Simulation summary

formula, space group, system, measured, functional, remark, result
B3 beryllium selenide, -, shear strain of +3% between the [001] and [110] directions, "BeSe (F-43m): highest zone-centre phonon 501 cm⁻¹ (film, Raman scattering)", DFT (r2SCAN), without LO-TO splitting, highest zone-center phonon 506 cm⁻¹
tetragonal Hf5Mg, P4/mmm, -, -, MACE-MPA-0 (machine-learned potential), -, elastic constant C44 58.90 GPa; Poisson's ratio (Hill average) 0.313; longitudinal speed of sound in a polycrystal 3.497 km/s; transverse speed of sound in a polycrystal 1.825 km/s; elastic Debye temperature 215.5 K
monoclinic NaAuGeSe2, P2/c, -, -, hybrid DFT (HSE06), -, calculated band gap 1.41 eV
rhombohedral LaIrH6, R-3m, -, -, MACE-MPA-0 (machine-learned potential), -, elastic constant C44 24.70 GPa; Poisson's ratio (Hill average) 0.282; longitudinal speed of sound in a polycrystal 3.970 km/s; transverse speed of sound in a polycrystal 2.189 km/s; elastic Debye temperature 342.5 K
Ti5Rh3, Im-3m, -, -, hybrid DFT (HSE06), -, calculated band gap 0.00 eV
rhombohedral Sn3Ge11, R3m, -, -, PET-OMAD-S (machine-learned potential), -, bulk modulus 56 GPa
trigonal RbIrSe2, P-3m1, -, -, rSCAN, -, hole mass (harmonic mean over directions) 0.929 m_e
monoclinic Gd2Si2O7 (gadolinium pyrosilicate), C2/m, +1.5% equibiaxial strain in (100), -, rigid-ion Morse (force field), without LO-TO splitting, highest zone-center phonon 972 cm⁻¹
orthorhombic BAl2N3, Imm2, -, -, DFT (r2SCAN), -, lattice constant a 2.912 Å; lattice constant b 8.727 Å; lattice constant c 4.171 Å; density 3.346 g/cm³; mean distance to the nearest neighbour 1.693 Å; mean distance from B to its 4 nearest neighbours 1.647 Å
tetragonal Co2HfSi2, I4/mmm, -, -, WC, -, density of states within about 0.2 eV of the Fermi level 0.509 states/eV per atom
Mg2PtAg, Fm-3m, -, -, rSCAN, -, density of states within about 0.2 eV of the Fermi level 0.294 states/eV per atom; mean Fermi velocity 11.17 10⁵ m/s
monoclinic CuC4N2H4Cl2, C2/m, pressurized to 1.5 GPa, -, r2SCAN+D4, -, magnetic moment 0.08 μB per atom
tetragonal Cu6Zn2N, P4/mmm, -, -, vdW-DF, -, calculated band gap 0.00 eV
InBNP, R3m, -, -, DFT (PBEsol), -, volume 13.7 Å³ per atom
hexagonal KLiSe, P-6m2, -, -, DFT (PBEsol), -, long-wavelength refractive index (mean over directions) 1.994; birefringence (extraordinary less ordinary index) -0.009
MgYIn2O, P4/mmm, -, -, r2SCAN+rVV10, doubtful: it includes the strain energy of another functional's geometry, energy of mixing from MgY3O and MgIn3O in the Pm-3m structure -306.3 meV/atom